Computed values

Q: What does rev-vdW-DF2 give for Rb2NaGaAs2 (rubidium sodium gallium arsenide) (Pmma)?
A: The magnetic moment is 0.00 μB per atom.

Q: What does r2SCAN+rVV10 give for Cs2AgNbSe4 (cesium silver niobium selenide) (Fddd)?
A: The magnetic moment is 0.00 μB per atom.

Task: estimate the DFT-r2SCAN result for Na2MnSnSe4 (I-4).
Answer: computed band gap 1.70 eV

Q: What does r2SCAN+rVV10 give for TlV3O6(SeO3)2 (P6_3)?
A: The shear modulus is 26 GPa and the Young's modulus is 66 GPa.

Task: estimate the DFT-HSE06 result for LiPrPtSn (F-43m) (remark: 4f levels left out).
Answer: computed band gap 0.94 eV

Task: estimate the DFT-r2SCAN result for PdRuO4 (palladium ruthenium oxide) (Cmmm).
Answer: density 7.06 g/cm³, energy above competing phases -16 meV/atom, cohesive energy 4.47 eV/atom and states at Fermi level 0.30 per eV per atom

Task: estimate the DFT-HSE06 result for BaCuAs (barium copper arsenide) (P6_3/mmc).
Answer: computed band gap 0.39 eV

Q: What does r2SCAN+rVV10 give for InZrSe3 (indium zirconium selenide) (P-3m1)?
A: The density is 5.45 g/cm³, the energy above competing phases is 18 meV/atom and the cohesive energy is 4.53 eV/atom.

Task: estimate the DFT-PBE result for CsLuCdTe3 (cesium lutetium cadmium telluride) (Cmcm).
Answer: density 5.79 g/cm³, energy above competing phases -8 meV/atom and cohesive energy 3.19 eV/atom
As measured, it has a density of 6.106 g/cm³ (orthorhombic, calculated from X-ray cell).

Q: What does r2SCANh give for Sr4CdO5 (strontium cadmium oxide) (I4/m)?
A: The computed band gap is 3.66 eV.

Q: What does DFT-r2SCAN give for AgCuS (silver copper sulfide) (P4/nmm)?
A: The volume is 15.9 Å³ per atom.
Experimentally, AgCuS (Pmc21) has a volume of 17.58 Å³/atom (13 K, diffraction).

Task: estimate the DFT-r2SCAN result for LiCu4FeO8 (lithium copper iron oxide) (P2/m).
Answer: formation energy -0.89 eV per atom

Q: What does DFT-PBE give for DyBr3 (dysprosium bromide) (R-3)?
A: The volume is 41.5 Å³ per atom.

Q: What does r2SCAN+rVV10 give for Cu2ZnI4 (copper zinc iodide) (P-42m)?
A: The formation energy is -0.39 eV per atom.

Q: What does r2SCAN linear response, mean field give for CaVHO2 (P4/mmm)?
A: The mean-field Néel temperature by linear response is 818 K.

Q: What does vdW-DF-cx give for ilmenite CdTiO3 (R-3)?
A: The density is 5.88 g/cm³ and the energy above competing phases is -25 meV/atom.
In the lab, CdTiO3 (R-3) shows a density of 5.8 g/cm³ (ilmenite).

Q: What does DFT-PBE give for Y5Sc2B13 (Pm)?
A: The bulk modulus is 145 GPa.

Q: What does DFT-r2SCAN give for RbLiF2 (rubidium lithium fluoride) (C2/c)?
A: The electronic permittivity by r2SCAN is 2.00.

Q: What does DFT-PBE give for intermetallic YPd2Ga (Pnma)?
A: The formation energy is -0.89 eV per atom.

Task: estimate the DFT-r2SCAN result for Cr4FeB3 (chromium iron boride) (I4/mcm).
Answer: bulk modulus 259 GPa

Task: estimate the DFT-r2SCAN result for YTa2N2 (yttrium tantalum nitride) (P-3m1).
Answer: magnetic moment 0.00 μB per atom

Task: estimate the DFT-r2SCAN result for CsNi3Se4 (cesium nickel selenide) (P6/mmm).
Answer: magnetic moment 0.00 μB per atom

Task: estimate the DFT-HSE06 result for UO2 (Fm-3m).
Answer: formation energy -3.79 eV per atom
Measurements on it find a formation enthalpy of -259.2 kcal/mol (fcc cubic).

Task: estimate the optB86b-vdW result for PdTe2Cl6 (P-1).
Answer: formation energy -0.66 eV per atom

Task: estimate the DFT-r2SCAN result for CeNi5P3 (cerium nickel phosphide) (Cmcm).
Answer: formation energy -0.85 eV per atom

Task: estimate the DFT-r2SCAN result for CrAl4 (I4/m).
Answer: volume 15.0 Å³ per atom

Task: estimate the DFT-r2SCAN result for Ni2RhB (nickel rhodium boride) (Cmcm).
Answer: formation energy -0.22 eV per atom

Q: What does DFT-r2SCAN give for CsBeAlP2 (cesium beryllium aluminum phosphide) (I-4m2)?
A: The volume is 22.6 Å³ per atom.

Q: What does r2SCAN+D4 give for CuScS2 (P3m1)?
A: The density is 4.00 g/cm³ and the energy above competing phases is -30 meV/atom.

Q: What does r2SCAN+U give for ScInF6 (R-3)?
A: The magnetic moment is 0.00 μB per atom.

Q: What does r2SCAN+rVV10 give for intermetallic LaNi4Ga (Cmmm)?
A: The magnetic moment is 0.00 μB per atom.

Task: estimate the r2SCAN+rVV10 result for MgNi2Bi4 (Fmmm).
Answer: volume 24.4 Å³ per atom